Simulation summary

According to PBE+D3(BJ), the (11-20) face of Bi1 Na1 S2 (space group R-3m) (16.3 Å thick layer) has an electron affinity of 3.01 eV.
At the SCAN level, the (110) face of Ga1 P1 (7.7 Å thick layer) shows an electron affinity of 4.18 eV. Experimentally, it has an electron affinity of 3.74 eV ((110) face, photoemission ionisation energy less the band gap).
At the PBE+D3(BJ) level, a freestanding sheet of Bi1 Sb1 Te3 (space group P2/m) (2 layers thick) shows an electron affinity of 4.34 eV.
At the rev-vdW-DF2 level, a freestanding sheet of Bi2 Ge1 Te4 (space group R-3m) (2 layers thick) shows an electron affinity of 4.42 eV.